MgCo2Al3 (No. 123) was studied in SCAN, where its density of states within about 0.2 eV of the Fermi level equals 0.422 states/eV per atom.
Within rev-vdW-DF2, Mo4Al (No. 87) is found to have a calculated band gap of 0.00 eV.
Hf2Ru (No. 123) was studied in HISS, where its calculated band gap equals 0.00 eV.
Within GGA-PBEsol, Hf2CS (No. 166) is found to have a formation energy of -1.35 eV per atom.
Zn4S3Se (No. 115) (pressurized to 8 GPa) was studied in Stillinger-Weber (force field), where its lowest optical phonon at the zone centre (negative if imaginary) equals 95.38 cm⁻¹.
Within DFT-LDA, BaSr4O5 (C2/m) is found to have a formation energy of -3.02 eV per atom.
Within GGA-PBEsol, KTe (Pbam) (-2.4% biaxial strain in the (001) plane, other dimensions held) (remark: without LO-TO splitting) is found to have a highest zone-center phonon of 150 cm⁻¹.
Within SCAN, Nb2CrMn (No. 225) is found to have a density of states within about 0.2 eV of the Fermi level of 0.825 states/eV per atom and a mean Fermi velocity of 4.123 10⁵ m/s.
BiInO3 (No. 161) was studied in HSE, where its volume equals 14.6 Å³ per atom. Experiment gives BiInO3 (Pna21) a volume of 13.99 Å³/atom (diffraction).
Within HISS, Ba2TaSnO6 (No. 123) (+0.75% uniaxial deformation along [110]) is found to have a calculated band gap of 0.00 eV.
Within r²SCAN, ScRh2NiB (P4/mmm) (-3% biaxial strain in the (110) plane) is found to have a density of states within about 0.2 eV of the Fermi level of 0.054 states/eV per atom, an energy relative to the unstrained cell of 26.20 meV/atom and a mean in-plane stress, positive in tension of -10.99 GPa.
Within GGA-PBEsol, BaVNiAs2 (No. 119) (lattice fixed to that of BaVNiP2) is found to have a density of states within about 0.2 eV of the Fermi level of 0.539 states/eV per atom, a spin polarisation near the Fermi level of 61.01 % and a largest spin moment on one atom of 0.962 μB.